DFT results

r2SCAN run on Sb₂S₃ (antimony trisulfide) [Fdd2] finished: theoretical density = 3.75 g/cm³, E_compound − E_competing phases = 24 meV per atom, cohesive energy of the solid = 3.07 eV atom⁻¹; vs measured: Sb2S3 (Pnma): density 4.64 g/cm³ (288 to 298 K), cohesive energy 3.12 eV per atom (heats of formation)
r2SCAN+rVV10 run on InKS₂ [R3̄m] finished: V/N = 23.6 Å3/atom; vs measured: InKS2 (C2/c): volume 27.91 Å³/atom (diffraction)
PBEsol run on Be₃PtIr₃Os [P4mm] finished: formation energy from the elements = -0.48 eV atom⁻¹
r2SCAN run on Os₂LaGe₂ [I4/mmm] finished: theoretical density = 11.69 g/cm³, E_compound − E_competing phases = 17 meV per atom, cohesive energy of the solid = 6.05 eV atom⁻¹, DOS(E_F) = 0.48 per eV per atom
r2SCAN+D4 run on TeCl [R3̄m] finished: lowest optical phonon frequency = -81 1/cm, max. Gamma-point phonon frequency (incl. LO/TO splitting) = 240 1/cm
self-consistent phonons (a learned potential corrected by r2SCAN, on DFT's structure as the potential relaxed it when warm) run on CaZn2P2 [P-3m1], temperature: 300 finished: SCPH lowest static phonon frequency of the superlattice at 300 K with an interatomic potential corrected to the r2SCAN level = 36 1/cm, static-limit frequency of the lowest-lying mode that doubles the unit cell, from SCPH at 300 K with a machine-learned potential corrected to the r2SCAN level = 60 1/cm, static frequency of the lowest Γ-point optical phonon at 300 K from SCPH with an r2SCAN-corrected potential = 91 1/cm, vibrational anharmonicity σ at 300 K calculated by SCPH with an r2SCAN-corrected machine-learning force field = 0.24, V(300 K) from SCPH with an ML potential corrected to r²SCAN = 19.26 Å3/atom, F_vib(300 K, SCPH, r2SCAN-corrected MLIP) = -8.9 meV per atom; vs measured: volume 19.31 Å³/atom (diffraction)
r2SCAN+D4 run on Zr₂PNI₂ [P2₁/m] finished: conduction-band density of states effective mass = 1.20 m_e, minimum CB to CB+1 separation ΔE_min around the CBM = 0.62 eV, minimum directional electron effective mass = 0.27 m_e, vertical energy gap from the conduction band edge to the next band up = 0.76 eV, hole density-of-states effective mass = 0.72 m_e, smallest energy separation to the next band among states near the valence band maximum = 0.07 eV
HSE06 run on GaPN₂ [Pc] finished: E_compound − E_competing phases = 105 meV per atom